{"formula": "GdIn", "sg": "R3̄m, #166", "xc": "PBEsol", "calculated density [g cm⁻³]": 8.621, "average nearest-neighbor distance [Å]": 3.240, "average distance between Gd and its 8 nearest neighbours [Å]": 3.241}
{"formula": "RbNpCuS₃", "sg": "Cmcm, #63", "xc": "PBEsol", "calculated density [g cm⁻³]": 5.650, "average nearest-neighbor distance [Å]": 2.519, "lattice parameter along the a axis [Å]": 3.915, "cell parameter along the b axis [Å]": 14.40, "c-axis lattice parameter [Å]": 10.06, "average distance between Rb and its 13 nearest neighbours [Å]": 3.595, "observed": "a = 3.962, b = 14.372, c = 10.223 Å (100 K, diffraction, on the paper's own axes)"}
{"formula": "Ni₄ZrTi₃", "sg": "I4/mmm, #139", "xc": "r²SCAN", "calculated density [g cm⁻³]": 6.900, "average nearest-neighbor distance [Å]": 2.531, "lattice parameter along the a axis [Å]": 6.190, "c-axis lattice parameter [Å]": 11.80, "average distance between Ti and its 8 nearest neighbours [Å]": 2.634, "average distance between Zr and its 8 nearest neighbours [Å]": 2.682}
{"formula": "GeTiO4", "sg": "Pmmm", "xc": "HSE06", "calculated density [g cm⁻³]": 5.193, "average nearest-neighbor distance [Å]": 1.904, "lattice parameter along the a axis [Å]": 2.897, "cell parameter along the b axis [Å]": 6.381, "c-axis lattice parameter [Å]": 6.382, "average distance between Ti and its 6 nearest neighbours [Å]": 1.935}
{"formula": "ZrTi₂Si₂", "sg": "P4/mbm, #127", "xc": "r²SCAN", "calculated density [g cm⁻³]": 4.954, "average nearest-neighbor distance [Å]": 2.566, "lattice parameter along the a axis [Å]": 6.934, "c-axis lattice parameter [Å]": 3.391, "average distance between Ti and its 4 nearest neighbours [Å]": 2.654, "average distance between Zr and its 4 nearest neighbours [Å]": 2.751}
{"formula": "HfZrO₄ (HZO)", "sg": "Pmn2₁, #31", "xc": "r²SCAN", "calculated density [g cm⁻³]": 9.283, "average nearest-neighbor distance [Å]": 2.137, "lattice parameter along the a axis [Å]": 3.325, "cell parameter along the b axis [Å]": 5.549, "c-axis lattice parameter [Å]": 6.471, "average distance between Hf and its 9 nearest neighbours [Å]": 2.263}
{"formula": "Pd₁₀Sn₂TeSe₃", "sg": "Amm2, #38", "xc": "r²SCAN+D3(BJ)", "calculated density [g cm⁻³]": 9.384, "average nearest-neighbor distance [Å]": 2.586, "lattice parameter along the a axis [Å]": 5.633, "cell parameter along the b axis [Å]": 5.634, "c-axis lattice parameter [Å]": 18.58, "average distance between Te and its 4 nearest neighbours [Å]": 2.636}
{"formula": "CrFePd6", "sg": "P4/mmm", "xc": "r²SCAN", "calculated density [g cm⁻³]": 10.61, "average nearest-neighbor distance [Å]": 2.727, "lattice parameter along the a axis [Å]": 5.483, "c-axis lattice parameter [Å]": 3.884, "average distance between Pd and its 12 nearest neighbours [Å]": 2.743}